[DFT (PBE)] wurtzite HgS (space group P6_3mc) (remark: doubtful): shear modulus (Hill average) = 14.85 GPa, Young's modulus (Hill average) = 40.53 GPa, elastic constant C11 = 71.85 GPa, elastic constant C12 = 44.66 GPa, elastic constant C13 = 34.08 GPa, elastic constant C33 = 80.90 GPa
[EAM (force field)] Co2PtNi2 (space group R3m): volume = 11.8 Å³/atom
[PET-OMat-S (machine-learned potential)] ordered NiSi0.25Ge0.75 (space group Pmn2_1), +3% uniaxial strain along [001], other dimensions held: energy relative to the unstrained cell = 5.994 meV/atom, uniaxial stress, positive in tension = 4.676 GPa
[DFT (PBEsol)] ordered Ga0.5Al0.5As0.5Sb0.5 (space group R3m), -1% uniaxial strain along [0001]: lowest optical phonon at the zone centre (negative if imaginary) = 50.93 cm⁻¹
[PET-MAD-S 1.6 (machine-learned potential)] KCoNiIn9 (space group P-6m2), +1.2% biaxial strain in the (10-10) plane: energy relative to the unstrained cell = 1.818 meV/atom, mean in-plane stress, positive in tension = 1.024 GPa
[DFT (PBE)] ordered TiSi0.5Ge0.5 (space group P2/m), -3.6% uniaxial strain along [100], other dimensions held (remark: without LO-TO splitting): highest zone-center phonon frequency = 355 cm-1
[PET-MAD-S 1.6 (machine-learned potential)] GaSn4 (space group Ccce) (remark: doubtful: it relaxed to a cell whose proportions differ from the given one's by over 8%): volume = 26.6 Å³/atom
[GW (G0W0@PBE)] OsSb2 (space group Pnnm), +2% uniaxial strain along [100]: theoretical band gap = 0.70 eV; vs measured: unstrained OsSb2 (Pnnm): optical gap = 0.21 eV (at 298 K, by diffuse reflectance)
[DFT (PBE)] NaLaZr2O6 (space group Pmm2), at 9 GPa: volume = 13.5 Å³/atom
[DFT (LDA)] B3 AlP, +1.5% uniaxial strain along [001], other dimensions held: static dielectric constant = 10.6; vs measured: unstrained AlP (F-43m): static permittivity = 9.8 (300 K)
[SCAN] LaAlO3 (space group Imma), at 9 GPa: theoretical band gap = 4.32 eV; vs measured: LaAlO3 (perovskite) at ambient pressure: band gap = 5.6 eV (d-state bandgap)
[hybrid DFT (HSE06)] CrMnP2S6 (space group C2): largest spin moment on one atom = 4.371 μB
[SevenNet-0 (machine-learned potential)] In2GaAlS6 (space group Cm): formation energy = -0.62 eV/atom
[HSE06@PBE] ordered Sn0.5Ge1.5SiN4 (space group Pm), +3% biaxial strain in the (001) plane, other dimensions held: theoretical band gap = 3.04 eV
[DFT (LDA)] ThSbTe (space group P4/nmm): density of states within about 0.2 eV of the Fermi level = 0.492 states/eV per atom
[SevenNet-0 (machine-learned potential)] LiSbCr4O8 (space group Imm2) (remark: doubtful): lowest optical phonon at the zone centre (negative if imaginary) = 125.2 cm⁻¹